First-principles data

According to MS-B86bl, Mg3MoN4 (Pmn21) has a computed smallest direct gap of 3.478 eV.
According to hybrid DFT (HSE06), SrAgPb (P-62m) has a volume of 28.8 Å³ per atom.
According to GLLB-SC, H4Hg2N2BrCl (Pmm2) has a computed smallest direct gap of 4.014 eV.
At the PET-OMat-S (machine-learned potential) level, hcp Mg (P63/mmc) (+2% biaxial strain in the (0001) plane) shows a volume of 23.3 Å³ per atom. As measured, unstrained Mg (P63/mmc) has a volume of 23.79 Å³/atom (diffraction).
According to DFT-PBEsol, Bi2Te3O10 (C2/c) has a computed band gap of 2.33 eV.
According to hybrid DFT (HSE06), Ca2Co3NiSi4 (C222) has a computed band gap of 0.00 eV.
According to hybrid DFT (HSE06), Ni4Co2AuIn3 (Pm) (+1.5% biaxial strain in the (001) plane) (remark: doubtful) has a volume of 16.4 Å³ per atom.
At the PBE0 level, Ta3N5 (Cmcm) (+4.5% shear strain between [001] and [010]) shows a computed smallest direct gap of 3.081 eV.
At the DFT (LDA) level, half-Heusler TiNiPb (F-43m) shows a bulk modulus of 147 GPa.
At the DFT (r2SCAN) level, In2Ga3As5 (Imm2) shows a mean electron effective mass of 0.03 electron masses.
According to GW (G0W0@r2SCAN), Al4BPAs4 (Imm2) (using the Ga4BPAs4 cell parameters) has a computed band gap of 1.50 eV.
According to evGW@r2SCAN, In3GaPAs3 (Cm) (+1% biaxial strain in the (001) plane) has a computed smallest direct gap of 0.509 eV.
At the SevenNet-0 (machine-learned potential) level, Co2Sn3 (P-3m1) shows a bulk modulus of 112 GPa.
At the DFT-PBEsol level, CrNbN2 (Cm) shows a volume of 9.6 Å³ per atom.
According to MACE-MPA-0 (machine-learned potential), HfNiSiAs (P4/nmm) has a volume of 15.6 Å³ per atom.
According to DFT (r2SCAN), CuIn2Bi (R3m) (+1.2% biaxial strain in the (0001) plane) has a lattice constant a of 4.438 Å, a lattice constant c of 17.60 Å, a density of 8.333 g/cm³, a mean distance to the nearest neighbour of 2.752 Å, a shortest distance from Bi to its first shell of neighbours of 2.769 Å and a longest distance from Bi to its first shell of neighbours of 3.231 Å.
At the HSE06+D3 level, SeO2 (Pmc21) (+0.75% biaxial strain in the (100) plane) shows a computed smallest direct gap of 5.559 eV, a median energy of the optical transitions of 9.159 eV, an energy relative to the unstrained cell of -0.054 meV/atom and a mean in-plane stress, positive in tension of 0.312 GPa.
At the DFT (r2SCAN) level, Cs2TaI6 (P-3m1) shows a formation energy of -1.24 eV per atom.
According to vdW-DF2, LiSr2CuO4 (P4/mmm) has a lowest optical phonon at the zone centre (negative if imaginary) of 103.9 cm⁻¹.
At the DFT (LDA) level, C5H7F2N5 (Pnma) (remark: doubtful: it includes the strain energy of another functional's geometry) shows a formation energy of -0.61 eV per atom.
At the DFT (r2SCAN) level, cubic CdTe shows a mean electron effective mass of 0.09 electron masses. When CdTe (F-43m) is measured, the electron mass is 0.11 m_e (zincblende, 300 K).
At the PET-OMAD-S (machine-learned potential) level, Zn2Si2SbPAs2 (C2) shows a lowest optical phonon at the zone centre (negative if imaginary) of 72.45 cm⁻¹.
At the DFT (LDA) level, Heusler MnCo2Si (Fm-3m) ((001) biaxial strain, ε = +2.4%) shows a volume of 10.7 Å³ per atom. Experiment gives unstrained MnCo2Si (Fm-3m) a volume of 11.09 Å³/atom (diffraction).
At the DFT-PBEsol level, TiReS4 (P-3m1) (at p = 4 GPa) shows a computed band gap of 0.00 eV.
According to DFT (r2SCAN), HfZrGa2 (P21/c) has a volume of 18.8 Å³ per atom.
According to PBEsol+D3(BJ), AuGaSe2 (P-4m2) (remark: without LO-TO splitting) has a highest zone-center phonon frequency of 254 cm⁻¹.
At the DFT (LDA) level, KMn2H7 (Cmmm) (remark: doubtful: it includes the strain energy of another functional's geometry) shows a formation energy of -0.12 eV per atom.
At the DFT (r2SCAN) level, RbKNaP (P63mc) shows a mean electron effective mass of 0.17 electron masses.
At the r2SCAN-L level, Fe3Pd3Pt2Ni2 (Pm) (strained +5.4% in shear between [100] and [010]) shows a net magnetic moment of 1.19 μB per atom.
According to hybrid DFT (HSE06), Cu2ZnGeSe4 (Pmn21) has a lattice constant a of 7.869 Å, a lattice constant b of 6.885 Å, a lattice constant c of 6.530 Å, a density of 5.453 g/cm³ and a mean distance to the nearest neighbour of 2.398 Å. Measurements on Cu2ZnGeSe4 (tetragonal) find a density of 5.5 g/cm³.
At the Stillinger-Weber (force field) level, Cd4S3Se (Pm) shows a volume of 25.5 Å³ per atom.
At the hybrid DFT (HSE06) level, Sn2SSeTe2 (C2) (C2 atomic arrangement with 100% mixed pairs) shows a computed band gap of 1.01 eV.